Simulation summary

phonons alone in r2SCAN, at 300 K predicts that Hf3AlC2 MAX phase has an electron λ_mfp (300 K, r2SCAN) of 11.8 nm.
DFT (r2SCAN) gives Li2Sn2O5 (space group C2/m) an effective hole mass mh* along the direction of largest mass of 31.01 m0, an energy separation between the highest and second-highest valence bands at the VBM k-point of 0.17 eV, a closest approach in energy of the next band to the lowest conduction band in the vicinity of the CBM of 2.78 eV, a smallest separation ΔE_min to the next band for near-edge hole states of 0.01 eV, a splitting between the spin-up and spin-down conduction band minima of 0.00 eV and an abs(Ev↑ − Ev↓) of 0.00 eV.
r2SCAN+rVV10 predicts that KHSe (space group R3m) has an effective hole mass mh* along the direction of largest mass of 1.65 m0, a hole density-of-states effective mass of 2.47 m0, an energy separation between the highest and second-highest valence bands at the VBM k-point of 0.00 eV and a smallest separation ΔE_min to the next band for near-edge hole states of 0.00 eV.
Boltzmann equation in r2SCAN predicts that PtSiS (space group Pbca) has a ratio of coherence conductivity κc to total lattice thermal conductivity κL at 300 K (BTE with the r2SCAN functional) of 0.0 %, a lattice thermal conductivity (κxx + κyy + κzz)/3 at 300 K in r2SCAN of 29.3 W/(m K), an anisotropy factor κ_lat(max)/κ_lat(min) at T = 300 K from the BTE with the r2SCAN meta-GGA of 2.06, a lattice contribution to the thermal conductivity along the least conducting axis at 300 K, calculated by solving the BTE with the r²SCAN functional of 18.13 W/(m K) and a ⟨Γ/ω⟩ (phonon BTE, r2SCAN, 300 K) of 0.3 %.
r2SCAN+rVV10 predicts that Na2CuSbCl6 (space group R3) has an atomic volume of 24.8 Å³/atom.
DFT (r2SCAN) predicts that CaPtSn (space group Pnma) has a formation energy from the elements of -1.00 eV/atom.
DFT (r2SCAN) gives Mn8Al3B6 (space group Cmmm) (remark: the magnetic order is undecided) a largest site-resolved magnetic moment of 3.20 Bohr magnetons, a magnetization of 0.00 T, a magnitude of the spin polarization at the Fermi level of 0.0 % and an energy change from FM to the most stable non-FM ordering of -13 meV per magnetic atom.
DFT (r2SCAN) predicts that ZrMoSi (space group Pnma) has an atomic volume of 16.9 Å³/atom.
DFT (r2SCAN) gives Ni5Ga3 (space group Cmmm) a rigidity modulus of 75 GPa and a Young's modulus of 198 GPa.
DFT (r2SCAN) gives SrCd3 (space group Cmcm) a solar absorptance of a flat surface of 34 %, a plasmonic FOM (−Re ε/Im ε) at 532 nm of 0.47, a reflectance (532 nm) of 61 %, a luminous transmittance in daylight (10 nm film) of 25 % and a reflectance difference between polarizations at 532 nm of 16 points.
DFT (r2SCAN) predicts that Sc4B3C (space group Cmcm) has an intermediate-to-minimum plasma frequency ratio of 10.9.
DD-r2SCANH with spin-orbit coupling gives ThOCl2 (space group P2_1/m) a calculated electronic band gap of 6.72 eV.
r2SCAN+rVV10, from the optical spectrum gives KTlC4 (space group Immm) an ωp,intra of 4.79 eV.
DFT (r2SCAN) predicts that Nb2CP MAX phase has a Drude plasma frequency calculated with r2SCAN of 5.13 eV, a ρ(300 K) for 8 nm × 8 nm wire from r2SCAN of 30.9 μΩ cm, a ρph(77 K) from Ziman's resistivity formula of 1.67 μΩ cm, a temperature coefficient of the phonon-limited resistivity at 300 K in r2SCAN of 0.42 % per K, a Drude relaxation time at 300 K (r2SCAN) of 10.2 fs and a maximum-to-minimum directional resistivity ratio from the r²SCAN functional of 1.17.
DFT (PBEsol) predicts that LiSn6Te2 (space group P-3m1) has a formation energy from the elements of -0.18 eV/atom.
DFT (r2SCAN) predicts that LaRu2P2 (space group I4/mmm) has a formation energy from the elements of -1.15 eV/atom.
r2SCAN+rVV10 predicts that KBr3 (space group C2/c) has a volumetric mass density of 3.34 g/cm3, an E_hull (compound itself excluded from the hull) of 29 meV per atom and a crystal binding energy relative to isolated atoms of 2.35 eV/atom.
DFT (r2SCAN) predicts that ThAl3 (space group P6_3/mmc) has a width of the photon-energy range with indefinite permittivity of 0.00 eV, a chroma C* of 2, a L* of 85, a color coordinate a* of -1, a b* of 2 and a lowest plasma energy ħω_p over all polarisations of 4.21 eV.
a calculation of effective masses (r2SCAN on HSE06+D3's structure, without spin-orbit coupling) gives HfSnTe4 (space group Cmc2_1) an average effective mass of holes of 0.44 m0, an electron DOS mass of 0.71 m0, a lightest principal electron mass of 0.31 m0, an electron effective mass in the heaviest direction of 0.60 m0, a vertical energy gap from the conduction band edge to the next band up of 0.48 eV and a hole density-of-states effective mass of 0.68 m0.
DFT (r2SCAN) predicts that Zr3B4N (space group R-3m) has a calculated electronic band gap of 0.00 eV.
at 0 K, r2SCAN predicts that LiGaTeS (space group Cc) has a largest linear electro-optic coefficient at constant strain of 5.84 pm/V, a maximum clamped electro-optic figure of merit n³r of 81.9 pm/V and a maximum clamped electro-optic figure of merit n³r/ε (ε along the field) of 9.41 pm/V.
DFT (r2SCAN) gives Zr3Ti2Si3B (space group P6_3/mcm) an atomic volume of 16.1 Å³/atom.
Measurements on Hg2SnSe4 (I-4) find a density of 7.03 g/cm³ (thiogallate (defect chalcopyrite)). hybrid DFT (HSE06) gives defect chalcopyrite Hg2SnSe4 a calculated Eg (direct) of 1.09 eV, a volumetric mass density of 6.78 g/cm3 and an E_hull (compound itself excluded from the hull) of -3 meV per atom.
DFT (r2SCAN) gives Li2CdSiO4 (space group Pnma) (temperature: 300) a LTC in the direction of easiest heat flow at 300 K from the phonon Boltzmann equation at the r2SCAN level of 8.78 W/(m K), a directionally averaged lattice thermal conductivity κl at 300 K for a monoisotopic composition (Peierls–Boltzmann equation, r2SCAN) of 6.51 W/(m K), a four-phonon scattering fraction for heat-carrying modes at 300 K from the Boltzmann transport equation with r2SCAN of 7 % and a Λ50 at 300 K (phonon BTE, r2SCAN) of 58.9 nm.
hybrid DFT (HSE06) gives NbOBr2 (space group C2) a calculated Eg (direct) of 1.99 eV.
PBEsol, from the optical spectrum gives ScTiSi (space group P4/nmm) (wavelength: 633, thickness: 10) an ωp,intra of 2.86 eV.
HSE06 with spin-orbit coupling predicts that NaAu3Te2 (space group R-3m) has a difference between the direct and fundamental band gaps (HSE06+SOC) of 0.00 eV and a HSE06 band gap reduction due to spin-orbit coupling of 0.03 eV.
DFT (r2SCAN) predicts that LiYS2 (space group I4_1/amd) has a net spin moment of 0.00 μB/atom.
hybrid DFT (HSE06) gives Rb7NaZn2O6 (space group P-1) a calculated electronic band gap of 3.19 eV.
r2SCAN+rVV10 predicts that AgGe2SbTe4 (space group P4/mmm) has a calculated electronic band gap of 0.00 eV.
Experimentally, HoHg (Pm-3m) has a volume of 24.23 Å³/atom (diffraction). PBEsol, at 300 K with vibrations predicts that HoHg (space group Pm-3m) has a vibrationally corrected PBEsol equilibrium volume at 300 K of 24.38 Å³/atom.
DFT (r2SCAN) gives Ca2Ir3P (space group R-3m) a volumetric mass density of 11.29 g/cm3, an E_hull (compound itself excluded from the hull) of 163 meV per atom, a crystal binding energy relative to isolated atoms of 5.50 eV/atom and a D(EF) of 0.42 per eV per atom.